{"formula": "LaV₄Ag₃O₁₂", "sg": "C2/m", "xc": "PBE+U", "highest spin moment of any atom [μB]": 1.000}
{"formula": "yavapaiite-type BaMoP₂O₈", "case": "under biaxial strain of +2% in the (001) plane, other dimensions fixed", "xc": "DFT (PBEsol)", "highest spin moment of any atom [μB]": 1.664, "energy relative to the unstrained structure [meV atom⁻¹]": 5.519, "average in-plane stress (tensile positive) [GPa]": 3.469, "measured": "unstrained BaMoP2O8 (monoclinic yavapaiite-type, C2/m): ordered moment = 1.42 μB (for Mo, 1.5 K, neutron powder diffraction)"}
{"formula": "MnVO₄", "sg": "Pmn2₁", "xc": "HSE06 hybrid DFT", "highest spin moment of any atom [μB]": 2.693}
{"formula": "MnC₂O₆", "sg": "P2₁/c", "case": "(001) in-plane biaxial strain of -1.2%", "xc": "r2SCAN+D3(BJ)", "highest spin moment of any atom [μB]": 2.999, "energy relative to the unstrained structure [meV atom⁻¹]": 0.440, "average in-plane stress (tensile positive) [GPa]": -0.233}
{"formula": "Ag₆CuCrF₁₂", "sg": "R-3", "xc": "r2SCAN meta-GGA", "highest spin moment of any atom [μB]": 2.870}
{"formula": "MnSb₂F₁₂", "case": "ultrathin sheet", "xc": "HSE03", "highest spin moment of any atom [μB]": 4.287}
{"formula": "Nb₂V₂Ni₂C", "sg": "I-4m2", "xc": "DFT (PBE)", "highest spin moment of any atom [μB]": 0.000}
{"formula": "VO2", "sg": "Pnma", "xc": "SCAN", "highest spin moment of any atom [μB]": 1.094}
{"formula": "chromium sulfide bromide", "sg": "Pmmn", "xc": "rSCAN", "highest spin moment of any atom [μB]": 2.818, "measured": "ordered moment = 3.09 μB (for Cr, at 1.8 K, by neutron diffraction, on a powder)"}
{"formula": "VTaO₄", "sg": "P-4m2", "xc": "DFT (PBE)", "highest spin moment of any atom [μB]": 1.518}
{"formula": "BaCaV₂O₆", "sg": "P4/mmm", "xc": "DFT (PBE)", "remark": "doubtful", "highest spin moment of any atom [μB]": 0.354}
{"formula": "vanadyl molybdate", "case": "ultrathin sheet, uniaxial strain ε_yy = -1%, y in-plane and ⊥ shortest lattice vector", "xc": "HSE03", "remark": "doubtful", "highest spin moment of any atom [μB]": 0.642}
{"formula": "Sr2HfFeO6", "sg": "Fm-3m", "case": "spins ferromagnetic", "xc": "r2SCAN meta-GGA", "highest spin moment of any atom [μB]": 1.737}
{"formula": "Bi₂FeAlO₆", "sg": "R3", "xc": "RPBE", "remark": "not the ground state", "highest spin moment of any atom [μB]": 3.745}
{"formula": "SrCr₉P₅", "sg": "P6₃/mmc", "xc": "DFT (PBE)", "highest spin moment of any atom [μB]": 0.570}
{"formula": "Ni₄TiGeO₈", "sg": "F-43m", "case": "(111) in-plane biaxial strain of +0.75%", "xc": "DFT (PBEsol)", "highest spin moment of any atom [μB]": 1.519, "energy relative to the unstrained structure [meV atom⁻¹]": 1.021, "average in-plane stress (tensile positive) [GPa]": 2.159}